DFT results

With PET-OMat-S (machine-learned potential), we obtain for ordered Sb2Se1.5Te1.5 in #12 a bulk modulus K of 18 GPa.
Calculations on Sb substituting for Se (SbSe) (site 4 of 5) in ordered W0.75Mo0.25S0.75Se1.25 in #156 (1/15 substitution) with PBE+D3(BJ) yield a lattice parameter a of 3.241 angstrom, a c lattice constant of 25.05 angstrom, a mean distance between the dopant and its 3 nearest neighbours of 2.753 angstrom and a relative variation of the volume per atom of 0.565 %.
With SevenNet-l3i5 (machine-learned potential), we obtain for the (010) surface of orthorhombic PtSi in Pnma (3.6 Å film) a surface energy per unit area of 1.13 J/m^2.
Calculations on As substituting for Se (site 2 of 2) in Se2S7 in P1 (25% As) with DFT (LDA) yield a total magnetization of the cell of 0.964 Bohr magnetons and a max. atomic spin moment ms of 0.212 Bohr magnetons.
With DFT (LDA), we obtain for GaIn2O6Sc in #146 a formation energy referenced to the R3 phases of ScIn3O6 and ScGa3O6 of 12.03 meV per atom.
Calculations on ordered Ti0.4Zr0.6N in #71 with PET-OMat-S (machine-learned potential) yield a formation enthalpy of -1.76 eV per atom.
With DFT-PBEsol, we obtain for a neutral Nb interstitial in NbMoGe4 in Pmc21 (24-atom cell, from the pure elements) a defect formation energy of 3.60 eV.
Calculations on Hf substituting for Nb in ferroelectric LiNbO3 in R3c (1 in 8) with DFT-PBE (remark: doubtful) yield a total magnetization of the cell of 0.999 Bohr magnetons and a max. atomic spin moment ms of 0.104 Bohr magnetons.
Calculations on the (110) facet of PbSnTe2 in #123 (film thickness 16.2 Å) with PW91 yield a conduction band minimum below the vacuum level of 3.92 eV.
Calculations on the (10-10) facet of GaInO3 II (film thickness 8.6 Å) with DFT-PBEsol yield an IP of 6.19 eV.
Calculations on ordered ZnGe0.5Si0.5N2 in #7 with DFT-PBEsol yield a mean interatomic distance between germanium and its 4 nearest neighbouring atoms of 1.864 angstrom.
With DFT-PBE, we obtain for a neutral Li-on-I antisite (LiI) in lithium iodate (LiIO3) in #173 (30-atom supercell) a total magnetization of the cell of 2 Bohr magnetons and a max. atomic spin moment ms of 0.187 Bohr magnetons.
Calculations on delta′-NbN in P63/mmc with LAK yield a N(E) within ~0.4 eV of EF of 0.171 states/eV per atom.
With LAK, we obtain for the neutral Na vacancy (VNa) (site 1 of 2) in BiNa2NbO6 in #146 (30-atom supercell) a total magnetization of the cell of 0.999 Bohr magnetons and a max. atomic spin moment ms of 0.097 Bohr magnetons.
Calculations on an atomically thin sheet of BiBr4I2Sb with hybrid DFT (HSE06) yield an IP of 7.17 eV.
With HSE06@PBE, we obtain for an atomically thin sheet of cadmium chloride (CdCl2) in #166 (number of layers: 1) a theoretical electronic band gap of 5.31 eV. As measured, bulk CdCl2 (R-3m) has a band gap of 6.4 eV (single crystal, near-normal-incidence reflectance).
Calculations on NiAs-type titanium monosulfide with DFT (r2SCAN) yield a N(E) within ~0.2 eV of EF of 0.628 states/eV per atom and a ⟨vF⟩ of 2.705 10⁵ m/s.
With PET-OMat-S (machine-learned potential), we obtain for ordered Sc0.5In0.5N in #59 a V/N of 12.3 Å³ per atom.
With DFT-PBEsol, we obtain for Si substituting for Sb (SiSb) (site 1 of 3) in Ga2In4P3Sb3 in #25 (1/6 substitution) (remark: doubtful) a total magnetization of the cell of 0.102 Bohr magnetons and a max. atomic spin moment ms of 0.019 Bohr magnetons.
With PET-OMat-S (machine-learned potential), we obtain for the (110) facet of CuH2Li in #122 (film thickness 7.5 Å) a surface energy per unit area of 0.59 J/m^2.
Calculations on a neutral Mo-on-Ta antisite in TaWMo2 in Fm-3m (32-atom cell, from the pure elements) with r²SCAN+rVV10 (remark: doubtful: it includes the strain energy of another functional's geometry) yield a defect formation energy of 0.29 eV.
With DFT-PBEsol, we obtain for a neutral As-on-B antisite (next to 6 B) in B6As in R-3m (56-atom cell) an average outward movement of the atoms coordinating the defect site of 0.157 angstrom and a maximum host-atom displacement of 0.322 angstrom.
With DFT (r2SCAN), we obtain for Ta substituting for Zr (TaZr) in ordered Ba0.5Sr0.5ZrO3 in #121 (1/8 substitution) an energy of substitution of 2.48 eV.
Calculations on an atomically thin sheet of Mo3SSe5 with GFN1-xTB (tight binding) (remark: doubtful: the cell and its end members may not have kept one structure) yield an E_mix (reference: MoSe2 and MoS2 sheets of the same type) of -4.323 meV per atom.